Simulation summary

Within r²SCAN, AlCuPtZr (space group F4̄3m) is found to have a V/N of 15.9 A^3/atom.
Within MS2, AuIn₂Ti (space group P4/mmm) (uniaxial [001] strain of -3.6%) is found to have a V/N of 18.5 A^3/atom.
Within r2SCAN+SOC, W7Ag (space group C2/m) is found to have a V/N of 16.0 A^3/atom.
Within LDA, AlGe₂Sb (space group I4̄2d) is found to have a V/N of 25.5 A^3/atom.
Hf4Au4In3Ga (space group P-43m) was studied in GGA-PBEsol, where its V/N equals 21.3 A^3/atom.
Within GGA-PBEsol, BaCd₂S₃ (space group Immm) is found to have a V/N of 23.5 A^3/atom.
Nb2SiSb3 (space group P-4m2) was studied in r²SCAN, where its V/N equals 20.3 A^3/atom.
Within r²SCAN, AcAs₂N₂PZn₂ (space group Fmm2) is found to have a V/N of 17.6 A^3/atom.
Within MACE-MPA-0 (machine-learned potential), HfN₄NbTi₂ (space group P3m1) is found to have a V/N of 10.3 A^3/atom.
In the lab, BAs (F-43m) at ambient pressure shows a volume of 13.63 Å³/atom (diffraction). Within GFN1-xTB (tight binding), wurtzite BAs (space group P63mc) (at 4 GPa) is found to have a V/N of 12.8 A^3/atom.
Pb₂Se₂SnTe (space group Immm) was studied in GGA-PBEsol (remark: doubtful: it relaxed to a cell whose proportions differ from the given one's by over 8%), where its V/N equals 29.3 A^3/atom.
In the lab, unstrained TeO3 (R-3c) shows a volume of 11.27 Å³/atom (diffraction). Within LDA, TeO3 (space group R-3c) (+0.8% biaxial strain in the (10-10) plane) is found to have a V/N of 11.5 A^3/atom.